DFT results

According to DFT-HSE06, SnGdS (P4/nmm) has a magnetic moment of 2.34 μB/atom.
According to optB88-vdW, BiIrLaO₆ (P312) has a magnetic moment of 0.10 μB/atom.
According to PBEsol+SOC, FeMnB₂ (Amm2) has a magnetic moment of 0.87 μB/atom. In the lab, FeMnB2 (alloy, Pnma) shows a saturation moment per atom of 0.6816 μB (magnetometry).
At the PBEsol+SOC level, Pd₃CoFe₂ (P2/m) shows a magnetic moment of 1.49 μB/atom.